- Ba2AlBiO6 (Fm-3m): PBEsol bulk elastic modulus 141 GPa
- AgCs2Cl7 (I4/mmm, tetragonal): PBEsol bulk elastic modulus 15 GPa
- RbK4CuSb2 (R-3m): PBEsol bulk elastic modulus 17 GPa
- Cd2HgZnTe4 (Pm): PET-OMat-S (machine-learned potential) bulk elastic modulus 35 GPa
- TaW2Ti (Pm): EAM (force field) bulk elastic modulus 202 GPa
- Au3ZnTa4Zr4 (I4mm, tetragonal): PBEsol bulk elastic modulus 157 GPa
- GaZnNi (Amm2, orthorhombic): PET-OMat-S (machine-learned potential) bulk elastic modulus 101 GPa
- Cd2Zn2SeTe3 (C2, monoclinic): MACE-MPA-0 (machine-learned potential) bulk elastic modulus 42 GPa
- Zn2CdMgTe2S2 (P2, monoclinic): PBEsol bulk elastic modulus 53 GPa
- Ca2AgIn (Fm-3m): HSE06 bulk elastic modulus 36 GPa
- TaCsOBrF3 (P1, triclinic): SevenNet-l3i5+D3(BJ) (machine-learned potential) bulk elastic modulus 15 GPa
- Al2NiSc (Cmcm, orthorhombic): PBEsol bulk elastic modulus 113 GPa
- Ag4TiY (Cmmm, orthorhombic): PET-OMat-S (machine-learned potential) bulk elastic modulus 83 GPa
- BaSrPdGa (R3m): PBEsol bulk elastic modulus 20 GPa
- half-Heusler RhHfAs: PET-OMAD-S+D3(BJ) (machine-learned potential) bulk elastic modulus 176 GPa
- Cd4SnSe2Te3 (R3m, rhombohedral): PBEsol bulk elastic modulus 60 GPa
- PbSi7 (R3, rhombohedral): PET-OMAD-S (machine-learned potential) bulk elastic modulus 66 GPa
- Al3BAs3Sb (P3m1, trigonal): HSE06 bulk elastic modulus 75 GPa
- CoPbF6 (R-3): r2SCAN bulk elastic modulus 26 GPa
- AlGaSb2 (P2/m, monoclinic): PBEsol bulk elastic modulus 50 GPa
- SnAlMg6 (P4/mmm, tetragonal): PBEsol bulk elastic modulus 47 GPa
- WMo (Cmmm): r2SCAN bulk elastic modulus 296 GPa
- HfZrPb4 (P-1): PET-OMAD-S (machine-learned potential) bulk elastic modulus 73 GPa
- AlGaS2 (Pnma, orthorhombic): PBEsol bulk elastic modulus 38 GPa
- In2Pt2AgCd (P-4m2, tetragonal): PBEsol bulk elastic modulus 107 GPa
- Cu4CaBaSi4N2 (Cmmm, orthorhombic): PBEsol bulk elastic modulus 110 GPa
- Ag2WSe4 (I-42m): BEEF-vdW (remark: doubtful: it relaxed to a cell whose proportions differ from the given one's by over 8%) bulk elastic modulus 11 GPa
- scheelite-type BaWO4 (I41/a), started as C2/c: r2SCAN bulk elastic modulus 64 GPa; vs experiment: bulk modulus = 52 GPa (scheelite, 300 K, powder x-ray diffraction under pressure)
- InSc2YN4 (R3m, rhombohedral): PBEsol bulk elastic modulus 192 GPa
- IrRhAl4 (C2/m): PBEsol bulk elastic modulus 181 GPa
- Al3V4 (I4/mmm, tetragonal): PBEsol bulk elastic modulus 150 GPa
- Lu4Se5S (Pm, monoclinic): PET-MAD-S 1.6 (machine-learned potential) bulk elastic modulus 43 GPa